* zabuyelite (Li2CO3) (C2/c): r2SCAN meta-GGA formation energy -2.02 eV per atom; vs expt.: formation enthalpy -1200 kJ/mol (thermochemical compilation)
* CuAl2PSe2 (I-4m2): HSE06 hybrid DFT formation energy -0.78 eV per atom